DFT results

Crystal; Space group; Case; Method; Remark; Result; experiment
NiNb2O6; Pbcn; -; r2SCAN0; -; m_spin(Ni) 1.75 μ_B; -
tetragonal LaAgSb2; #129; -; revPBE+D3; -; ΔEf -0.78 eV atom⁻¹; -
tetragonal scheelite BiVO4; I41/a; -; rVV10; -; calculated energy band gap 2.13 eV; -
rock salt tantalum(IV) carbide; #225; -; GGA-PBE; -; "elastic stiffness c33 726 GPa; elastic stiffness c44 178 GPa; elastic stiffness c66 178 GPa"; C44 = 190 GPa (B1, single crystal, neutron data)
C15 YIr2; Fd-3m; -; LAK; -; ΔEf -0.88 eV atom⁻¹; formation enthalpy = -178 kJ/mol (give or take 0.029, by direct-synthesis calorimetry)
cubic NaBrO3 (sodium bromate); #198; -; B3LYP; -; Debye temperature 300 K; Debye temperature = 217 K (from elastic constants, BrO3 counted as one unit)
triclinic BaPd(IO3)4; #1; -; r2SCAN+rVV10, corrected for spin-orbit coupling; -; calculated energy band gap 2.23 eV; band gap = 1.97 eV (UV-vis diffuse reflectance)
orthorhombic lead dibromide; -; -; SCAN; -; calculated energy band gap 3.40 eV; optical gap = 3.93 eV (8 K, two-photon excitation spectroscopy)
wurtzite cadmium(II) selenide; -; -; r2SCAN0; of the electrons alone, at long wavelengths; "refraction index 2.37; linear birefringence 0.0120"; refractive index = 2.57 (wurtzite, single crystal), size of the birefringence = 0.0195 (single crystal, at 2600 nm)
spinel cobalt(II) chromite; -; -; rVV10; -; atomic volume 10.5 A^3/atom; volume = 10.34 Å³/atom (diffraction)
B2 ScPt; -; -; HSEsol; -; ΔEf -1.35 eV atom⁻¹; formation enthalpy = -209.6 kJ/mol
LaVI5O16; P21/c; -; HSE06, corrected for spin-orbit coupling; -; ΔEf -0.90 eV atom⁻¹; -
calcite-type gallium orthoborate; #167; -; vdW-DF3-opt2; -; atomic volume 8.7 A^3/atom; volume = 8.53 Å³/atom (100 K, diffraction)
TbIG (TbIG); -; -; revPBE+D3; -; "elastic stiffness c33 240 GPa; elastic stiffness c44 66.4 GPa; elastic stiffness c66 66.4 GPa"; -
B2 caesium bromide; -; -; GGA-PBEsol; -; ΔEf -1.78 eV atom⁻¹; formation enthalpy = -406 kJ/mol (298 K)
antifluorite dimagnesium germanide; -; -; r²SCAN; of the electrons alone, at long wavelengths; "refraction index 3.61; linear birefringence 0.000"; refractive index = 3.73
anglesite (lead sulphate); -; structure from r2SCAN relaxation; RPA; -; ΔEf -1.57 eV atom⁻¹; formation enthalpy = -918.4 kJ/mol (BaSO4 type, 298 K)
NaV2O5; Pmmn; -; GGA-PBE; in its own antiferromagnetic order; total magnetic moment per atom 0.00 μB/atom; -
scandium orthoaluminate perovskite; -; -; HSE06+D3; -; atomic volume 9.0 A^3/atom; volume = 9.30 Å³/atom (293 K, diffraction)
Na2Ti2As2O; I4/mmm; -; vdW-DF3-opt2; -; ΔEf -1.32 eV atom⁻¹; -
C14 HfMn2; -; -; DFT-LDA; -; total magnetic moment per atom 0.00 μB/atom; -
tetragonal Ta5Ge3; #140; -; revTPSS; -; atomic volume 16.2 A^3/atom; -
cubic Fe3Al (triiron aluminide); #225; -; DFT-LDA; -; ΔEf -0.10 eV atom⁻¹; formation enthalpy = -78 kJ/mol, or -0.202 eV/atom (assessed experimental data)
monoclinic KEuGeS4; #4; -; r²SCAN; -; m_spin(Eu) 6.36 μ_B; -
greenockite (cadmium(II) sulfide); -; based on the r²SCAN-rVV10 crystal structure; HSE; -; calculated energy band gap 2.23 eV; band gap = 2.4 eV (greenockite)
triclinic CuSO4·5H2O; #2; -; PBE0; -; total magnetic moment per atom 0.05 μB/atom; -
cubic CeIn3; #221; -; rVV10; -; m_spin(Ce) 0.82 μ_B; ordered moment = 0.65 μB (AuCu3 type, for Ce)
orthorhombic BaHo2ZnO5; #62; -; BLYP; -; ΔEf -2.98 eV atom⁻¹; -
Ba2B10O17; P-1; -; r2SCAN0; -; "lattice parameter a 6.701 Å; unit-cell parameter b 9.882 Å; cell parameter along the c axis 10.053 Å; unit cell angle ∠(b, c) 76.18 degrees; ∠(a, c) 82.78 degrees; interaxial angle gamma 72.90 degrees"; -
cubic MnPd; #221; -; rVV10; -; m_spin(Mn) 3.71 μ_B; MnPd (P4/mmm): ordered moment = 4.4 μB (for Mn, neutron diffraction)
beta-K2SO4-type thallous selenate; -; -; HSEsol; it relaxed far from the starting structure; "lattice parameter a 8.026 Å; unit-cell parameter b 5.787 Å; cell parameter along the c axis 11.332 Å"; a = 7.927, b = 6.086, c = 10.934 Å (291 K, diffraction, on the paper's own axes)
monoclinic Bi7O5F11; #5; structure from r2SCAN relaxation; PBE0; it relaxed far from the starting structure; calculated energy band gap 6.04 eV; band gap = 4.05 eV (UV-vis diffuse reflectance)